{"formula": "Ni2In-type CaH₂", "sg": "P6₃/mmc", "case": "relaxed from P63/mmc", "xc": "DFT (PBEsol)", "calculated electronic band gap [eV]": 0.43}
{"formula": "AlIrLiZr", "sg": "F-43m", "case": "lattice fixed to that of ZrIrCuAl", "xc": "HSE12s", "DOS within ~0.2 eV of E_F [states/eV per atom]": 0.862, "average Fermi velocity [10⁵ m/s]": 2.772}
{"formula": "Fe₂La₂RuSi₆Y", "sg": "C2/m", "xc": "PET-OMat-S (machine-learned potential)", "transverse sound velocity v_t of the polycrystalline aggregate [km s⁻¹]": 2.798, "Debye temperature (elastic) [K]": 355.4}
{"formula": "AgCuMgSnTe₄", "sg": "I-4", "case": "uniaxial strain ∥ [001]: +2%, transverse dimensions constant", "xc": "evGW0@r2SCAN", "calculated minimum direct band gap [eV]": 0.581}
{"formula": "AuRu₂Ti₃", "sg": "P4/mmm", "xc": "DFT (PBEsol)", "elastic modulus C33 [GPa]": 225.6, "elastic modulus C44 [GPa]": 79.93, "unscreened plasma energy averaged over polarisation directions [eV]": 4.231, "intraband plasma frequency ω_p (E ∥ ab) [eV]": 4.608, "c-axis unscreened plasma energy [eV]": 3.352, "directionally averaged resistivity–mean free path product [10⁻¹⁶ Ω m²]": 10.61}
{"formula": "Gd₃OSc", "sg": "Pm-3m", "case": "3 GPa", "xc": "DFT (PBEsol)", "remark": "not the ground state", "DOS within ~0.2 eV of E_F [states/eV per atom]": 0.937, "spin polarisation near the Fermi level [%]": -27.06, "maximum site-projected spin moment [μ_B]": 6.932}
{"formula": "InAlO3", "sg": "R-3", "xc": "TM", "m_h* (harmonic average over directions) [m_e]": 2.047}
{"formula": "Lu2MnCo2", "sg": "Immm", "xc": "DFT (PBEsol)", "remark": "without LO-TO splitting", "maximum zone-center phonon frequency (no LO-TO splitting) [1/cm]": 241}
{"formula": "C₂TaTi", "sg": "P4mm", "xc": "BEEF-vdW", "mean atomic volume [Å³ per atom]": 10.8}
{"formula": "ordered Cd₀.₆Hg₀.₄Se", "sg": "I-4m2", "case": "[100] axis strained uniaxially by +1%", "xc": "MACE-MPA-0+D3(BJ) (machine-learned potential)", "mean atomic volume [Å³ per atom]": 29.3}
{"formula": "LuS₄Sc₂", "sg": "C2/m", "xc": "r2SCAN+SOC", "DOS within ~0.2 eV of E_F [states/eV per atom]": 0.295}
{"formula": "Sc6Ga2O", "sg": "Fm-3m", "xc": "WC", "DOS within ~0.2 eV of E_F [states/eV per atom]": 1.019}
{"formula": "C₂NbW", "sg": "Pmm2", "xc": "r2SCAN meta-GGA", "remark": "without LO-TO splitting", "maximum zone-center phonon frequency (no LO-TO splitting) [1/cm]": 643}
{"formula": "CdSe₃TeZn₃", "sg": "Pmm2", "case": "[010] axis strained uniaxially by +1.2%", "xc": "Stillinger-Weber (force field)", "mean atomic volume [Å³ per atom]": 25.5}
{"formula": "Li₃O₄U", "sg": "I4/mmm", "case": "[100] axis strained uniaxially by +1%", "xc": "OFR2", "mean atomic volume [Å³ per atom]": 10.3}
{"formula": "Y3ZnAl3Si2", "sg": "P-62m", "xc": "r2SCAN meta-GGA", "ab-plane electron-phonon resistivity at room temperature [uOhm cm]": 42.54, "ρ_ph(300 K) along c [uOhm cm]": 55.13, "λ_ep": 0.377, "mean free path l_e of conduction electrons at room temperature [nm]": 5.873}
{"formula": "MgTi₅", "sg": "P-6m2", "xc": "r2SCAN meta-GGA", "DOS within ~0.2 eV of E_F [states/eV per atom]": 0.871, "unscreened plasma energy averaged over polarisation directions [eV]": 3.125, "intraband plasma frequency ω_p (E ∥ ab) [eV]": 3.664, "c-axis unscreened plasma energy [eV]": 1.563, "directionally averaged resistivity–mean free path product [10⁻¹⁶ Ω m²]": 16.87, "basal-plane ρλ [10⁻¹⁶ Ω m²]": 12.32}
{"formula": "GeNiPd", "sg": "P4/nmm", "case": "(110) plane strained biaxially by -0.75%", "xc": "HSE06 hybrid DFT", "remark": "without LO-TO splitting", "maximum zone-center phonon frequency (no LO-TO splitting) [1/cm]": 308}
{"formula": "Sc2ZnGeN4", "sg": "I-4", "case": "+2.4% biaxial strain in the (110) plane, other dimensions held", "xc": "DFT (PBEsol)", "static dielectric constant": 13.1}
{"formula": "HfMgN₂", "sg": "R-3m", "case": "[0001] axis strained uniaxially by -1%", "xc": "PBEsol on HSE06 bands with spin–orbit coupling", "one-third of the trace of the electron mobility tensor at room temperature [cm2/V·s]": 288.8, "electron mobility parallel to the applied stress at room temperature [cm2/V·s]": 277.8, "average μ_e perpendicular to the stress direction at room temperature [cm2/V·s]": 294.3, "orientation-averaged mobility of holes at room temperature [cm2/V·s]": 60.27, "300 K mobility of holes in the loading direction [cm2/V·s]": 77.67, "300 K mobility of holes averaged over directions perpendicular to the stress [cm2/V·s]": 51.56}
{"formula": "ordered CdS₀.₆Se₀.₄", "sg": "R3m", "xc": "Stillinger-Weber (force field)", "mean atomic volume [Å³ per atom]": 25.9}
{"formula": "Ag₃La₂Sc", "sg": "P4/mmm", "xc": "DFT (PBEsol)", "product of resistivity and electron mean free path along the c direction [10⁻¹⁶ Ω m²]": 17.64}
{"formula": "Ga₂Ge₂Y", "sg": "P-3m1", "xc": "r2SCAN meta-GGA", "calculated electronic band gap [eV]": 0.00}
{"formula": "Mg₂S₃TeZn₂", "sg": "P3m1", "case": "4 GPa", "xc": "HSE06 hybrid DFT", "softest optical mode frequency at q = 0 (negative if unstable) [1/cm]": 34.11}
{"formula": "AuPd₂Zn₃", "sg": "P4/mmm", "case": "+1.5% biaxial strain in (001), no Poisson relaxation", "xc": "HSE06 hybrid DFT", "calculated electronic band gap [eV]": 0.00}
{"formula": "Cd₅S₂SnTe₄", "sg": "Cm", "xc": "r2SCAN meta-GGA", "remark": "doubtful: two programs disagree under PBEsol", "a-axis lattice constant [angstrom]": 18.12}
{"formula": "Gd₃SeTe₂", "sg": "P-3m1", "xc": "r2SCAN meta-GGA", "remark": "not the ground state", "mean atomic volume [Å³ per atom]": 28.3}
{"formula": "N₃Ti₂Y", "sg": "I4/mmm", "case": "4.5 GPa", "xc": "HSE06 hybrid DFT", "softest optical mode frequency at q = 0 (negative if unstable) [1/cm]": 193.5}
{"formula": "O₄SnSr₂", "sg": "Pbam", "measured": "O4SnSr2 (Cmce): optical gap = 4.6 eV (roughly, at an unstated temperature, by optical absorption)", "xc": "vdW-DF3-opt1", "calculated electronic band gap [eV]": 2.45}
{"formula": "Ir6SiGe", "sg": "I-42m", "case": "+0.75% uniaxial strain along [001]", "xc": "r2SCAN meta-GGA", "average transverse strain [%]": -0.238}
{"formula": "D019 SnTi₃", "sg": "P6₃/mmc", "xc": "DFT-LDA", "remark": "doubtful: it includes the strain energy of another functional's geometry", "formation enthalpy [eV atom⁻¹]": -0.33}
{"formula": "Mg2AlSn", "sg": "I4/mmm", "xc": "DFT (PBEsol)", "Debye temperature (elastic) [K]": 275.5}